Calculated properties

[PBEsol] Sc₂AlN₃ [P-3m1, No. 164] (remark: without LO-TO splitting): highest phonon wavenumber at q = 0 (without LO–TO splitting) = 698 cm-1
[PBEsol] Zr₃Sc₃Ru₂Au₄ [I4/mmm, No. 139] (remark: without LO-TO splitting): highest phonon wavenumber at q = 0 (without LO–TO splitting) = 255 cm-1
[PBEsol] 2H-SiC [P63mc], -4.5% uniaxial strain along [0001], other dimensions held (remark: without LO-TO splitting): highest phonon wavenumber at q = 0 (without LO–TO splitting) = 904 cm-1; vs lab value: unstrained SiC (3-layer polytype, F-43m): highest zone-centre phonon = 795 cm⁻¹ (Raman)
[HSE06] MgY₂F₈ [C2/m, No. 12] (remark: without LO-TO splitting): highest phonon wavenumber at q = 0 (without LO–TO splitting) = 596 cm-1
[PBEsol] Pb₂CdSn₂S₅ [R-3m, No. 166], -0.75% biaxial strain in the (0001) plane (remark: without LO-TO splitting): highest phonon wavenumber at q = 0 (without LO–TO splitting) = 240 cm-1
[HSE06] CdMg3O4 [P-4m2] (remark: without LO-TO splitting): highest phonon wavenumber at q = 0 (without LO–TO splitting) = 640 cm-1
[HSE06] cubic Ba₂BiTaO₆ (remark: without LO-TO splitting): highest phonon wavenumber at q = 0 (without LO–TO splitting) = 821 cm-1
[r2SCAN] Ga2Al3N3P2 [R3m], at 7.5 GPa (remark: without LO-TO splitting): highest phonon wavenumber at q = 0 (without LO–TO splitting) = 762 cm-1